Simulation summary

According to DFT (PBEsol), ordered PdIn0.5Al0.5 (space group P4/mmm, #123) has a lowest q = 0 optical phonon frequency ν_opt (minus sign if imaginary) of 89.14 cm^-1, an e-ph resistivity at 300 K (I ∥ ab) of 8.760 μΩ cm, a phonon-limited resistivity along the c axis at 300 K of 9.724 μΩ cm, a dimensionless electron–phonon coupling λ_el-ph of 0.391 and an electron MFP at 300 K of 11.80 nm. At the ωB97X level, YCd2SbO6 (space group R3, #146) (+1.5% shear deformation between [0001] and [11-20]) shows a calculated minimum vertical band gap of 8.470 eV. At the revTPSS level, ordered Ba0.25Sr0.75Cl2 (space group Pm-3m, #221) (remark: doubtful: it includes the strain energy of another functional's geometry) shows a formation energy of -2.60 eV atom⁻¹. According to HSE06 hybrid DFT, CsKTeBr4I2 (space group I-4m2, #119) (remark: doubtful: the cell and its end members may not have kept one structure) has a mixing energy relative to Cs2TeBr4I2 and K2TeBr4I2 in the I4/mmm structure of 2.361 meV atom⁻¹. According to HSE06 hybrid DFT, Cu2Ga3 (space group P-3m1, #164) has a lowest q = 0 optical phonon frequency ν_opt (minus sign if imaginary) of 83.54 cm^-1. At the DFT (PBEsol) level, AgSbAs2 (space group I-42d, #122) shows a cell volume per atom of 26.8 Å³ per atom. According to BEEF-vdW, ordered Ba0.5Ca0.5ZnCd (space group P-3m1, #164) has a cell volume per atom of 29.0 Å³ per atom. At the LAK level, Ta3In (space group Pm-3n, #223) shows a DOS within ~0.2 eV of E_F of 1.364 states/eV per atom. At the AM05 level, Fr2KScBr2Cl4 (space group I4/mmm) shows a formation energy of -1.95 eV atom⁻¹. At the DFT (PBEsol) level, CsI2 (space group C2/m) (-2% biaxial strain in the (100) plane) shows an ε(0) of 10.9. According to HSE06 hybrid DFT, ordered SrMgSi0.25Ge0.75 (space group Pm, #6) has a formation energy of -0.55 eV atom⁻¹. Experiment gives unstrained CuGaCl4 (P-42c) a volume of 24.90 Å³/atom (288 K, diffraction). According to DFT (PBEsol), CuGaCl4 (space group I-4) (+2% biaxial strain in the (001) plane) has a cell volume per atom of 25.8 Å³ per atom. According to HISS, Cu6In2N (space group Fm-3m, #225) (with the lattice vectors of Ni6In2N) has a calculated band gap of 0.00 eV. At the DFT (PBEsol) level, CaPdF6 (space group Fm-3m) (+3% biaxial strain in the (111) plane) shows a lowest q = 0 optical phonon frequency ν_opt (minus sign if imaginary) of -41.66 cm^-1, an average electronic part of the relative permittivity of 2.354, a zero-frequency electronic refractive index (directional average) of 1.534 and a birefringence (n_e − n_o) of -0.014. When MoO3 (Pnma) is measured, the band gap is 2.9 eV (crystalline). According to TASK, MoO3 (molybdic oxide) (space group Cc, #9) has a calculated band gap of 2.64 eV. According to revTPSS, Zn4SeTe3 (space group P3m1) has a CBM effective mass of 0.12 m_e. According to DFT-LDA, CsKLi4LaAcAs4 (space group Cm, #8) (remark: doubtful) has a CBM effective mass of 0.25 m_e. At the HSE12 level, HfTiPtS6 (space group P3m1, #156) shows a calculated band gap of 1.25 eV. According to PET-OMat-S (machine-learned potential), ZrTaFeAl3 (space group R3m, #160) has a B_0 of 134 GPa. According to r2SCAN meta-GGA, Rb2HfBr4I2 (space group C2/m, #12) has an ε(0) of 7.2. At the HSE06 hybrid DFT level, LiCuGa2Se4 (space group I-4, #82) ([110] axis strained by +1.5%, remaining dimensions unchanged) shows a calculated band gap of 2.04 eV. At the r2SCAN+D3(BJ) level, ordered AlP0.75As0.25 (space group Amm2, #38) shows a calculated band gap of 1.68 eV. According to HSE06 hybrid DFT, ordered BaZn2AlSi0.5Ge0.5 (space group Amm2, #38) (-2.25% [001] uniaxial strain) has a DOS within ~0.2 eV of E_F of 0.323 states/eV per atom. According to r2SCAN meta-GGA, MgTiFe4 (space group F-43m, #216) (remark: doubtful) has a lowest q = 0 optical phonon frequency ν_opt (minus sign if imaginary) of 92.67 cm^-1. According to DFT (PBEsol), Al4NP2As (space group Cm, #8) has a B_0 of 96 GPa. At the HSEsol level, ZnIn3AsTe4 (space group P1, #1) shows a calculated minimum vertical band gap of 1.335 eV. According to HSE06 hybrid DFT, La2YGe (space group P4/mmm, #123) has a calculated band gap of 0.00 eV. According to HSE06 hybrid DFT, HgSnBiAs (space group I212121, #24) (remark: doubtful: it includes the strain energy of another functional's geometry) has a formation energy of 0.04 eV atom⁻¹. At the HSE06 hybrid DFT level, CsCaScF6 (space group P-6) shows a formation energy of -3.70 eV atom⁻¹. At the PET-OMat-S (machine-learned potential) level, Cd3HgTe4 (space group R3m) (+2.25% uniaxial strain along [1-100]) shows a cell volume per atom of 36.8 Å³ per atom. At the DFT (PBEsol) level, Ge3C (space group R-3m) shows a θ_D^el of 411.6 K. At the vdW-DF2 level, Mg3Zn3S2Te4 (space group Cm, #8) shows a CBM effective mass of 0.13 m_e.